DFT results

crystal  symmetry  case  method  remark  result  lab value
K$_{2}$Ge$_{2}$Cl$_{3}$Br$_{3}$  No. 115  -  GGA-PBEsol  doubtful: the gap is so narrow that the bands may be inverted  mean electron effective mass 0.07 electron masses  -
Sc$_{2}$O$_{3}$  No. 167  -2% uniaxial deformation along [0001]  HSE  -  theoretical band gap 6.00 eV  unstrained Sc2O3 (bixbyite, Ia-3): band gap 6.3 eV
AlIn2GaAs2Bi2  Pmm2  -  GGA-PBEsol  -  lowest optical phonon at the zone centre (negative if imaginary) 23.91 cm⁻¹  -
Sr$_{2}$PH  No. 123  at the lattice parameters of Sr$_{2}$AsH  GGA-PBE  -  theoretical band gap 0.00 eV  -
ZrNiCe$_{2}$O$_{6}$  No. 225  -  LDA+U  -  largest spin moment on one atom 1.599 μB  -
Cr4MnBi2  I4/mcm  -  GGA-PBE  -  net magnetic moment 0.81 μB per atom  -
MnErSi  No. 62  -  GGA-PBE  -  formation energy -0.55 eV per atom  -
tetragonal BaTiO3  P4mm  -  rigid-ion Morse (force field)  doubtful; without LO-TO splitting  highest zone-center phonon frequency 644 cm⁻¹  highest zone-centre phonon 520 cm⁻¹ (tetragonal perovskite, powder, 300 K, Raman spectroscopy)
Cd5SnS2Se4  P3m1  on the lattice of Cd5ZnS2Se4  PBE0@PBE  -  theoretical smallest direct gap 2.564 eV  -
wurtzite CdSe  -  Cmc2₁ starting structure  HSE06@PBE  -  theoretical band gap 1.37 eV  band gap 1.7 eV (300 K)
CdMgPI  No. 156  -  PET-OMAD-S+D3(BJ) (machine-learned potential)  -  elastic constant C44 2.68 GPa  -
orthorhombic FeSe$_{2}$  -  -  PET-OMat-S (machine-learned potential)  -  volume 16.6 Å³ per atom  volume 16.58 Å³/atom (diffraction)
NiCoGeSi  No. 6  -0.8% uniaxial deformation along [100]  r²SCAN  -  density of states within about 0.2 eV of the Fermi level 0.317 states/eV per atom  -
MoZrN$_{2}$  No. 166  shear strain of +5.4% between the [11-20] and [0001] directions  SevenNet-l3i5 (machine-learned potential)  -  energy relative to the unstrained cell 9.469 meV/atom; shear stress 4.935 GPa  -
ScN  No. 225  at the lattice parameters of InN  DFT-LDA  -  bulk modulus 123 GPa  ScN (Fm-3m): bulk modulus 221 GPa (powder, synchrotron XRD in a diamond anvil cell to 53.9 GPa)
VCaLiF$_{6}$  No. 163  at the lattice parameters of LiCaInF$_{6}$  LDA+U  -  net magnetic moment 0.22 μB per atom  -